Calculated properties

Within HSEsol, monoclinic ordered CsAlTe0.5Se1.5 [C2/c] is found to have a cell volume per atom of 32.8 Å³/atom.
FeCoPt2 [Imm2] was studied in r2SCAN+rVV10, where its cell volume per atom equals 13.5 Å³/atom.
orthorhombic ScHoO2Br2 [Pmma] was studied in r2SCAN+rVV10, where its cell volume per atom equals 19.0 Å³/atom.
As measured, KInP2S7 (C2) has a volume of 24.74 Å³/atom (diffraction). Within r2SCAN, KInP2S7 [C2] is found to have a cell volume per atom of 25.6 Å³/atom.
Within r2SCAN+rVV10, monoclinic HgAgI3 [Cc] is found to have a calculated bandgap energy of 1.52 eV.
cubic perovskite KMgF3 [Pm-3m] was studied in PBE, where its net magnetic moment μ equals 0.00 μ_B/atom.
Within r2SCAN, tetragonal HfGeTe [P4/nmm] is found to have a modulus of rigidity (G) of 33 GPa and a Young modulus of 78 GPa.
monoclinic FeTlSe2 [C2/m] was studied in r2SCAN linear response, where its magnon band width W_mag (linear-response method) equals 235 meV, its θ_CW (linear response) equals -2283 K and its magnon velocity from linear response equals 96.7 km s⁻¹.
Li4Pt2SnSi [P-4m2] was studied in r2SCAN, where its compression modulus equals 97 GPa.
Within r2SCAN+U, orthorhombic Mn2NiO4 [Imma] is found to have a ρ of 5.06 g/cm3 and an energy relative to competing phases of 80 meV/atom.
hexagonal perovskite RbMgH3 [P63/mmc] was studied in DD-RSH-CAM with spin-orbit coupling, where its calculated excess of the smallest direct bandgap over the fundamental bandgap at the DD-RSH-CAM level equals 0.34 eV.
Within r2SCAN, tetragonal MoZr4Si3 [I4/mcm] is found to have a ρ of 6.34 g/cm3, a cohesive energy E_c of 6.11 eV atom⁻¹ and an electronic DOS g(E_F) of 0.41 per eV per atom.
tetragonal PdPbF4 [P42/mmc] was studied in r2SCAN, where its calculated minimum direct energy gap equals 0.75 eV.
Within r2SCAN, U3B2N2 [P-6m2] is found to have a ρ of 13.56 g/cm3, a cohesive energy E_c of 6.51 eV atom⁻¹ and an electronic DOS g(E_F) of 0.868 per eV per atom.
Within r2SCAN, tetragonal MnK2F4 [I4/mmm] is found to have a cell volume per atom of 16.3 Å³/atom.
Within PBE0, cubic HfBeF6 [Fm-3m] is found to have a calculated bandgap energy of 10.47 eV.
tetragonal Be2ZnN2 [I-4m2] was studied in HSE06, where its calculated bandgap energy equals 2.68 eV.
Within r2SCAN, orthorhombic TiOF [Pmmn] (remark: the magnetic order is undecided) is found to have a maximum on-site magnetic moment of 0.71 Bohr magnetons, a μ_0M_s of 0.00 T, an unsigned degree of spin polarisation at E_F of 0.0 % and an energetic preference for ferromagnetism over the lowest-lying alternative ordering of -0.9 meV per magnetic atom.
Within r2SCAN+rVV10, cubic ordered FrI0.25Br0.75 [Im-3m] is found to have a ρ of 6.05 g/cm3 and an energy relative to competing phases of 15 meV/atom.
Within r2SCAN, rhombohedral GdNaS2 [R-3m] is found to have a compression modulus of 48 GPa.
Within r2SCAN+rVV10, orthorhombic KOH·3H2O [Cmm2] is found to have a cell volume per atom of 7.7 Å³/atom.
rhombohedral Zn2Ni15Lu2 [R-3m] was studied in r2SCAN, where its ρ equals 9.71 g/cm3, its energy relative to competing phases equals 27 meV/atom, its cohesive energy E_c equals 4.50 eV atom⁻¹ and its electronic DOS g(E_F) equals 0.83 per eV per atom.
Within PBE, orthorhombic NiNd2BaO5 [Immm] is found to have a heat of formation of -2.57 eV atom⁻¹.
Within r2SCAN+rVV10, orthorhombic Be2MgSe3 [Cmc21] is found to have an energy relative to competing phases of 68 meV/atom and a cohesive energy E_c of 4.00 eV atom⁻¹.
orthorhombic CrPS [Pmn21] was studied in r2SCAN, where its net magnetic moment μ equals 1.00 μ_B/atom.
Within r2SCAN, hexagonal Mn2MgS3 [P63/mcm] is found to have a maximum on-site magnetic moment of 4.30 Bohr magnetons, a μ_0M_s of 0.00 T and an energetic preference for ferromagnetism over the lowest-lying alternative ordering of -150 meV per magnetic atom.
NaLu2AuO4 [R-3m] was studied in r2SCAN, where its cell volume per atom equals 14.6 Å³/atom.
Within PBE, MgH2P2O5 [Pm] is found to have a cell volume per atom of 22.3 Å³/atom.
Within PBE, hexagonal Sn2Ni3Sm [P6/mmm] is found to have a cell volume per atom of 18.1 Å³/atom.
Li2Fe3F8 [P-1] was studied in r2SCAN+U, where its net magnetic moment μ equals 0.31 μ_B/atom.
Within r2SCAN+rVV10, orthorhombic CoZnS2 [Pna21] is found to have a cell volume per atom of 18.7 Å³/atom.
Measurements on LiFeO2 (tetragonal, I41/amd) find an ordered moment of 4.5 μB (for Fe, 77 K). Within r2SCAN+U, LiFeO2 [Fd-3m] is found to have a maximum on-site magnetic moment of 4.01 Bohr magnetons, a μ_0M_s of 1.59 T and an energetic preference for ferromagnetism over the lowest-lying alternative ordering of 4.4 meV per magnetic atom.